DFT results

Within GFN1-xTB (tight binding), GeSi2N4 (space group Cc, #9) ((001) biaxial strain, ε = -0.75%) is found to have an energy relative to the unstrained cell of 1.343 meV/atom and a mean in-plane stress, positive in tension of -2.670 GPa.

ScInAlN3 (scandium indium aluminum nitride) (space group Cm, #8) ((001) biaxial strain, ε = -3.6%) was studied in PET-OMAD-S (machine-learned potential), where its energy relative to the unstrained cell equals 28.11 meV/atom and its mean in-plane stress, positive in tension equals -9.936 GPa.

Within DFT (PBE), Sc2O2Se (space group I4/mmm, #139) (pressurized to 5 GPa) is found to have a volume of 14.3 Å³/atom.

In experiments on ZnSiP2 (I-42d), the formation enthalpy is -123.9 kJ/mol, or -0.321 eV/atom. zinc silicon diphosphide (space group P3m1, #156) was studied in DFT (PBEsol), where its energy of formation equals -0.18 eV/atom.

HgSiN2 (space group P3m1, #156) (pressurized to 7.5 GPa) was studied in DFT (PBE), where its change in volume equals -4.819 %.

A two-dimensional (2D) nanosheet of zirconium disulphide (uniaxial strain ε_xx = +1%, x ∥ shortest lattice vector) was studied in r2SCAN+rVV10, where its ionization energy equals 6.81 eV.

PbCd4Se5 (lead cadmium selenide) (space group C2/m, #12) was studied in r2SCAN meta-GGA, where its volume equals 24.1 Å³/atom.

GaAlNP (space group P3m1, #156) ((0001) biaxial strain, ε = +2%) was studied in DFT-LDA (remark: without LO-TO splitting), where its top optical phonon equals 553 cm-1.

MgCd3O4 (magnesium cadmium oxide) (space group Cm, #8) was studied in DFT (PBE), where its energy of formation equals -1.39 eV/atom.

Within PET-OMat-S (machine-learned potential), Ti2Nb3CrN6 (titanium niobium chromium nitride) (space group Cm, #8) is found to have a shear modulus (Hill average) of 108.9 GPa and a Young's modulus (Hill average) of 286.7 GPa.

V5C2N3 (space group R-3m, #166) was studied in PET-OMat-S (machine-learned potential), where its lowest optical phonon at the zone centre (negative if imaginary) equals 101.0 cm⁻¹.

Experimentally, PdS2 (Pbca) has a volume of 18.99 Å³/atom (diffraction). Within optB88-vdW, cubic palladium disulfide is found to have a volume of 17.7 Å³/atom.

zinc-blende indium monoantimonide (space group F-43m, #216) ((111) biaxial strain, ε = +1%) was studied in PBE+D4, where its lowest optical phonon at the zone centre (negative if imaginary) equals 172.7 cm⁻¹.

zinc-blende ZnTe ((001) biaxial strain, ε = -0.5%) was studied in Stillinger-Weber (force field), where its energy relative to the unstrained cell equals 0.304 meV/atom and its mean in-plane stress, positive in tension equals -0.343 GPa.

Within r2SCAN meta-GGA, KSrZrNbO6 (space group P4/nmm, #129) is found to have a volume of 13.6 Å³/atom.

Within DFT (PBEsol), YLaAl2O6 (yttrium lanthanum aluminum oxide) (space group P-3m1, #164) is found to have a volume of 12.5 Å³/atom.